Calculated properties

formula, symmetry, system, functional, remark, result, experiment
triclinic O12 P2 Si1 Sn3, P1, -, an optimally tuned hybrid with spin-orbit coupling, -, theoretical band gap Eg 6.52 eV, -
hexagonal Gd1 S6 Sc3, P6_3/m, -, r²SCAN, the magnetic order is undecided, highest magnetic moment on any atom 6.98 Bohr magnetons; Js 0.00 T; energy advantage of parallel spin alignment over the best alternative arrangement 0.0 meV per magnetic atom, -
cubic Hf1 Os1 Ti2, Fm-3m, -, r²SCAN, -, rigidity modulus 42 GPa; modulus of elasticity in tension 115 GPa, -
monoclinic Mo3 O8, P2_1/m, -, r2SCAN+U, -, density 4.51 g/cc; decomposition energy (negative if stable) 45 meV atom⁻¹, -
tetragonal SiO2 (silica), I4/mmm, -, r²SCAN, -, volume 20.2 Å³ per atom, SiO2 (P3221): volume 13.03 Å³/atom (diffraction)
monoclinic In1 Sn3 Zr2, C2, H interstitial defect, r²SCAN, -, interstitial hydrogen binding energy 0.10 eV; ΔV_rel(H_i) 2.8 Å3; difference in total cell magnetic moment (with minus without one interstitial H atom) 0.00 Bohr magnetons, -
monoclinic GaCH3Te, C2, -, r2SCAN+rVV10, -, density 3.74 g/cc; decomposition energy (negative if stable) 17 meV atom⁻¹; atomization energy per atom 3.65 eV per atom, -
Ba2Ca2LaFe5O13, Ima2, -, r2SCAN+U, -, rigidity modulus 67 GPa; modulus of elasticity in tension 172 GPa, -
monoclinic Rb2 S8 Sn2 Zn3, C2, -, r²SCAN, -, ΔEf -0.89 eV per atom, -
trigonal CmHf16V(CN2)9N18, P3, -, r²SCAN, -, ΔEf -1.25 eV per atom, -
trigonal O1 S3 Si1, P3_1, N at the O position, "the study of a defect (r2SCAN+rVV10, against HSE06's band edges)", -, ΔHf of the defect at EF = E_VBM + Eg/2 in its most favorable growth limit 1.80 eV, -
tetragonal As1 B1 Fe2 Mn2 Sb1, P4/m, -, r²SCAN, -, highest magnetic moment on any atom 3.02 Bohr magnetons; Js 1.30 T; unsigned degree of spin polarisation at EF 21 %; energy advantage of parallel spin alignment over the best alternative arrangement 51 meV per magnetic atom, -